crystal	symmetry	case	functional	VBM depth below vacuum [eV]	expt.
BaCuTeF	P4/nmm	(101) surface, ending in Te over CuF, from the bulk band edges	DFT (r2SCAN)	3.99	-
ordered In0.125Ga0.875N	Cm, no. 8	(001) surface plane, InGaN2 termination above Ga2N2, from the bulk band edges	DFT (r2SCAN)	5.37	-
6H-zinc(II) selenide	-	(21-30) surface plane, ZnSe termination above ZnSe, from the bulk band edges	hybrid DFT (HSE06)	6.39	ZnSe (F-43m): ionisation energy = 6.7 eV (approximate value)
CdZnGe2P4	I-4, no. 82	(001) surface plane, a half-occupied layer of P termination above CdGe, from the bulk band edges	DFT (r2SCAN)	5.53	-
LaTa3O9	Pnma	(010) surface, ending in half a plane of LaO3 over 2 O, from the bulk band edges	DFT (r2SCAN)	6.58	-
Ca2PN3	Cmce, no. 64	(001) surface plane, N termination above Ca, from the bulk band edges	hybrid DFT (HSE06)	4.75	-
NpI3	Cmcm	(041) surface, ending in I over I, I, Np and I, from the bulk band edges	hybrid DFT (HSE06)	6.41	-
SrZn2P2	P-3m1, no. 164	(0001) surface plane, Zn termination above P, from the bulk band edges	hybrid DFT (HSE06)	4.78	SrZn2P2 (P-3m1): ionisation energy = 5 eV (powder, photoelectron yield spectroscopy)
LiBa3Ru2O9	Cmcm, no. 63	(110) surface plane, Li0.5Ba (out of Li2Ba2) termination above O, from the bulk band edges	DFT (r2SCAN)	3.88	-
monoclinic WO2	P21/c	(100) surface, ending in O over W, from the bulk band edges	r2SCAN+U	4.66	-
scheelite-type hafnium orthosilicate	-	(101) surface plane, O termination above Si, O, O and HfO, from the bulk band edges	hybrid DFT (HSE06)	9.30	-
MgZnSi2As4	I-4, no. 82	(110) surface plane, MgSiAs2 termination above As, from the bulk band edges	hybrid DFT (HSE06)	5.31	-
Ba3Co(CN)3	P63/m, no. 176	(10-10) surface plane, N termination above Ba, from the bulk band edges	hybrid DFT (HSE06)	2.00	-
magnesium nitride	R-3c, no. 167	(01-12) surface plane, Mg termination above N, from the bulk band edges	hybrid DFT (HSE06)	4.72	-
AgCoPtO4	Imma	(110) surface, ending in half a plane of Ag over O, from the bulk band edges	r2SCAN+U	5.46	-
monoclinic arsenic selenide	-	(021) surface plane, a half-occupied layer of Se termination above 2 As (out of As3Se2), Se (out of AsSe), AsSe (out of As2Se), Se, Se, As, a half-occupied layer of Se and 2 Se, from the bulk band edges	hybrid DFT (HSE06)	5.57	-